DFT results

Task: estimate the TPSS result for MnCoPtAl (space group F-43m) (-0.5% biaxial strain in the (110) plane).
Answer: average DOS within approximately ±0.2 eV of the Fermi level 0.206 states/eV per atom, Fermi-surface average of v$_{F}$ 7.762 10⁵ m/s, spin polarization around the Fermi energy 94.46 % and largest atomic spin magnetic moment 3.447 μB

Task: estimate the PBEsol result for Zr$_{2}$GeSb$_{3}$ (space group No. 115).
Answer: average DOS within approximately ±0.2 eV of the Fermi level 0.349 states/eV per atom, modulus of rigidity (Hill average) 61.34 GPa, polycrystalline Young's modulus (Hill) 153.0 GPa, elastic constant C$_{11}$ 168.8 GPa, elastic constant C$_{12}$ 77.99 GPa and elastic constant C$_{13}$ 52.13 GPa

Q: What does r2SCAN give for PtNi$_{2}$Ga (space group No. 119)?
A: The average DOS within approximately ±0.2 eV of the Fermi level is 1.255 states/eV per atom and the Fermi-surface average of v$_{F}$ is 2.194 10⁵ m/s.

Q: What does PBEsol give for SnSeTe (space group No. 12) (biaxially strained by +1% in the (100) plane, cell otherwise fixed) (remark: doubtful: the average over energy may be far from the value at the Fermi level itself, and can even change the other way)?
A: The average DOS within approximately ±0.2 eV of the Fermi level is 0.458 states/eV per atom.

Task: estimate the MS2 result for Fe$_{4}$Ti$_{3}$Si (space group No. 229).
Answer: average DOS within approximately ±0.2 eV of the Fermi level 0.092 states/eV per atom

Q: What does AM05 give for La$_{4}$SnSe$_{3}$ (space group No. 139) (-2.25% strain along the [110] axis, no transverse cell relaxation)?
A: The average DOS within approximately ±0.2 eV of the Fermi level is 0.441 states/eV per atom.

Q: What does M06-SX give for ZrNbSi2Sb2 (space group P4mm)?
A: The average DOS within approximately ±0.2 eV of the Fermi level is 0.181 states/eV per atom.

Q: What does LDA give for Ta2SiC (space group P63/mmc)?
A: The average DOS within approximately ±0.2 eV of the Fermi level is 0.323 states/eV per atom.

Q: What does revTPSS give for MgScAl$_{6}$ (space group No. 123) (under biaxial strain of -0.5% in the (001) plane)?
A: The average DOS within approximately ±0.2 eV of the Fermi level is 0.390 states/eV per atom, the total energy per atom referenced to zero strain is 0.553 meV atom⁻¹ and the average of the two in-plane principal stresses (tension taken as positive) is -0.914 GPa.

Task: estimate the HSE06 result for PdNi$_{2}$InSb (space group No. 156).
Answer: average DOS within approximately ±0.2 eV of the Fermi level 0.380 states/eV per atom

Q: What does optB88-vdW+SOC give for Pt$_{3}$Ni$_{5}$ (space group No. 123)?
A: The average DOS within approximately ±0.2 eV of the Fermi level is 1.588 states/eV per atom, the largest atomic spin magnetic moment is 0.613 μB and the maximum absolute local orbital moment is 0.057 μB.

Q: What does PBEsol give for Pd$_{6}$Se (space group No. 166) (uniaxial strain ∥ [1$\bar{1}$00]: +1%) (remark: doubtful: the average over energy may be far from the value at the Fermi level itself, and can even change the other way)?
A: The average DOS within approximately ±0.2 eV of the Fermi level is 0.790 states/eV per atom.

Task: estimate the PBEsol result for CsCl-type RhMn.
Answer: average DOS within approximately ±0.2 eV of the Fermi level 0.758 states/eV per atom, Fermi-surface average of v$_{F}$ 4.187 10⁵ m/s, spin polarization around the Fermi energy 76.06 %, modulus of rigidity (Hill average) 94.89 GPa, polycrystalline Young's modulus (Hill) 246.8 GPa and elastic constant C$_{11}$ 290.4 GPa

Q: What does r2SCAN give for ErTiSi (space group No. 129) (remark: doubtful: the run may have ended in a false, metastable or unconverged electronic or spin state)?
A: The average DOS within approximately ±0.2 eV of the Fermi level is 2.042 states/eV per atom, the spin polarization around the Fermi energy is -79.73 % and the largest atomic spin magnetic moment is 2.674 μB.
As measured, ErTiSi (P4/nmm) has an ordered moment of 8.4 μB (for Er, give or take 0.5, at 2 K, by neutron diffraction, on a powder).

Task: estimate the AM05 result for MnGe (space group No. 198).
Answer: average DOS within approximately ±0.2 eV of the Fermi level 0.668 states/eV per atom, spin polarization around the Fermi energy 7.67 % and largest atomic spin magnetic moment 2.001 μB
As measured, it has an ordered moment of 1.83 μB (B20 cubic, for Mn, 10 K, neutron powder diffraction).

Q: What does r2SCAN give for Pd$_{2}$AuCuSn$_{4}$ (space group No. 164)?
A: The average DOS within approximately ±0.2 eV of the Fermi level is 0.331 states/eV per atom.